{"compound": "ordered Sn₀.₅Ge₀.₅S", "space_group": "Pmc2₁", "system": "on the lattice of SnGeSe2", "method": "LDA", "calculated band-gap energy [eV]": 1.28}
{"compound": "perovskite gadolinium scandate", "system": "-1% biaxial strain in the (001) plane", "expt.": "unstrained GdScO3 (Pnma): volume = 12.47 Å³/atom (diffraction)", "method": "rigid-ion Morse (force field)", "mean atomic volume [Å3/atom]": 12.5}
{"compound": "strontium lanthanum gallate", "space_group": "I4mm", "system": "on the lattice of SrYGaO4", "method": "PBE", "mean nearest-neighbour (NN) spacing [Å]": 2.079, "mean La-site bond distance (CN = 9) [Å]": 2.604}
{"compound": "WZr₄C₅", "space_group": "R-3m", "method": "PBEsol", "density [g/cm3]": 8.323, "mean nearest-neighbour (NN) spacing [Å]": 2.283, "unit-cell edge length a [Å]": 3.250, "cell parameter along the c axis [Å]": 39.84, "mean Zr-site bond distance (CN = 6) [Å]": 2.321}
{"compound": "TiCrCl₆", "system": "nanosheet", "method": "PBEsol", "maximum local spin moment [Bohr magnetons]": 2.992}
{"compound": "NbSiC2", "space_group": "Ima2", "method": "PBEsol", "remark": "doubtful: it includes the strain energy of another functional's geometry", "formation energy from the elements [eV/atom]": 0.18}
{"compound": "ScMoGa2", "space_group": "Pmm2", "system": "-1% biaxial strain in the (001) plane", "method": "PBE", "mean atomic volume [Å3/atom]": 17.2}
{"compound": "ordered CdS₀.₅Se₀.₅", "space_group": "P-6m2", "system": "+1.2% biaxial strain in the (0001) plane", "method": "HSE06", "calculated lowest direct band-gap energy E_dir [eV]": 0.651}
{"compound": "barium iron niobate", "space_group": "P4/mmm", "method": "r²SCAN", "remark": "not the ground state", "density of electronic states g(E) within roughly 0.2 eV on either side of the Fermi level [states/eV per atom]": 0.141, "electron spin polarization in an energy window around EF [%]": -52.15, "maximum local spin moment [Bohr magnetons]": 3.801}
{"compound": "Be₃Ti", "space_group": "R-3m", "system": "+1.6% uniaxial strain along [11-20]", "expt.": "unstrained Be3Ti (NbBe3 type, R-3m): a = 4.49, c = 21.32 Å; unstrained Be3Ti (R-3m): density = 3.008 g/cm³ (X-ray density)", "method": "PBEsol", "cell parameter along the c axis [Å]": 21.05, "density [g/cm3]": 3.073, "mean nearest-neighbour (NN) spacing [Å]": 2.251, "shortest Be–X distance (X in the first shell) [Å]": 2.129, "maximum first-shell bond length around beryllium [Å]": 2.274, "average Poisson strain [%]": -0.318}
{"compound": "Ge5C3", "space_group": "Pm", "method": "PBEsol", "formation energy from the elements [eV/atom]": 0.56}
{"compound": "α-LiAlO2", "space_group": "R-3m", "expt.": "LiAlO2 (P41212): volume = 10.43 Å³/atom (345 K, diffraction)", "method": "r2SCAN+D3(BJ)", "mean atomic volume [Å3/atom]": 7.8}
{"compound": "Mg₁₀ZnPb", "space_group": "P-62m", "system": "+1.5% biaxial strain in the (0001) plane, other dimensions held", "method": "SevenNet-0 (machine-learned potential)", "strain energy per atom [meV atom⁻¹]": 2.508, "mean biaxial stress (tension positive) [GPa]": 1.141}
{"compound": "ordered Zn₀.₅Cd₀.₅Te", "space_group": "P-4m2", "system": "+3.6% biaxial strain in the (001) plane, other dimensions held", "method": "LDA", "frequency of the lowest Γ-point optical mode (negative values denote imaginary frequencies) [cm-1]": 50.62}
{"compound": "InGaSeTe", "space_group": "P-6m2", "method": "PBE+D3(BJ)", "remark": "without LO-TO splitting", "highest-frequency Γ mode without LO–TO splitting [cm-1]": 276}
{"compound": "Hf3Nb2Se10", "space_group": "I4/mmm", "method": "SCAN", "density of electronic states g(E) within roughly 0.4 eV on either side of the Fermi level [states/eV per atom]": 0.742}